Computed values

Within r2SCAN, TiMn2Rh (No. 123) is found to have a maximum local magnetic moment of 3.75 μ_B, a volume magnetization μ0M of 0.31 T and an absolute DOS spin polarization at EF of 11 %. Ba2MoO4 (No. 139) was studied in r2SCAN+rVV10, where its maximum local magnetic moment equals 0.89 μ_B, its volume magnetization μ0M equals 0.00 T, its absolute DOS spin polarization at EF equals 0.00 % and its magnetic energy difference ΔE = E_other − EFM (lowest-energy other order) equals -61 meV per magnetic atom. Within r2SCAN+U, Cr2V2O7 (No. 2) is found to have a maximum local magnetic moment of 2.41 μ_B, a volume magnetization μ0M of 0.85 T and a magnetic energy difference ΔE = E_other − EFM (lowest-energy other order) of 5 meV per magnetic atom. Within r2SCAN, YNi2C2 (P4/nmm) (remark: the magnetic order is undecided) is found to have a maximum local magnetic moment of 0.08 μ_B, a volume magnetization μ0M of 0.02 T, an absolute DOS spin polarization at EF of 22 % and a magnetic energy difference ΔE = E_other − EFM (lowest-energy other order) of 0.0 meV per magnetic atom. SrVO3 (No. 166) was studied in r2SCAN, where its maximum local magnetic moment equals 0.81 μ_B, its volume magnetization μ0M equals 0.00 T, its absolute DOS spin polarization at EF equals 0.00 % and its magnetic energy difference ΔE = E_other − EFM (lowest-energy other order) equals -5 meV per magnetic atom. CoHfSnO6 (No. 18) was studied in r2SCAN+U+rVV10, where its maximum local magnetic moment equals 0.97 μ_B, its volume magnetization μ0M equals 0.00 T and its magnetic energy difference ΔE = E_other − EFM (lowest-energy other order) equals -4 meV per magnetic atom. VBrF2 (No. 123) was studied in r2SCAN+U, where its maximum local magnetic moment equals 1.52 μ_B, its volume magnetization μ0M equals 0.00 T and its magnetic energy difference ΔE = E_other − EFM (lowest-energy other order) equals -11.5 meV per magnetic atom. Co3RhBi4 (No. 164) was studied in r2SCAN, where its maximum local magnetic moment equals 1.68 μ_B, its volume magnetization μ0M equals 0.34 T, its absolute DOS spin polarization at EF equals 11 % and its magnetic energy difference ΔE = E_other − EFM (lowest-energy other order) equals 18 meV per magnetic atom. MgZnNiPtS4 (No. 102) was studied in r2SCAN, where its maximum local magnetic moment equals 1.33 μ_B, its volume magnetization μ0M equals 0.00 T and its magnetic energy difference ΔE = E_other − EFM (lowest-energy other order) equals -28 meV per magnetic atom. Within r2SCAN+rVV10, OsSb2O7 (No. 9) is found to have a maximum local magnetic moment of 0.53 μ_B, a volume magnetization μ0M of 0.00 T, an absolute DOS spin polarization at EF of 0.00 % and a magnetic energy difference ΔE = E_other − EFM (lowest-energy other order) of -32 meV per magnetic atom. Li2Mn3Si3O10 (No. 15) was studied in HSE06, where its maximum local magnetic moment equals 4.26 μ_B, its volume magnetization μ0M equals 0.00 T and its magnetic energy difference ΔE = E_other − EFM (lowest-energy other order) equals -20 meV per magnetic atom. MnFe3In4O12 (No. 194) was studied in r2SCAN+U (remark: the magnetic order is undecided), where its maximum local magnetic moment equals 3.85 μ_B and its volume magnetization μ0M equals 0.00 T. Within PBEsol, Cr6PdGa4 (P4/mmm) is found to have a maximum local magnetic moment of 0.91 μ_B, a volume magnetization μ0M of 0.01 T and an absolute DOS spin polarization at EF of 5 %. TaCo4Ge4 (No. 4) was studied in r2SCAN, where its maximum local magnetic moment equals 1.57 μ_B, its volume magnetization μ0M equals 0.00 T, its absolute DOS spin polarization at EF equals 0.00 % and its magnetic energy difference ΔE = E_other − EFM (lowest-energy other order) equals -25 meV per magnetic atom. Measurements on FePO4 (Pnma) find an ordered moment of 4.15 μB (for Fe, at 2 K, by neutron diffraction, on a powder). FePO4 (No. 82) was studied in r2SCANh, where its maximum local magnetic moment equals 3.85 μ_B, its volume magnetization μ0M equals 0.00 T and its magnetic energy difference ΔE = E_other − EFM (lowest-energy other order) equals -15 meV per magnetic atom. Within HSE06+D3, Cu5TeS4 (No. 164) is found to have a maximum local magnetic moment of 0.09 μ_B and a volume magnetization μ0M of 0.00 T.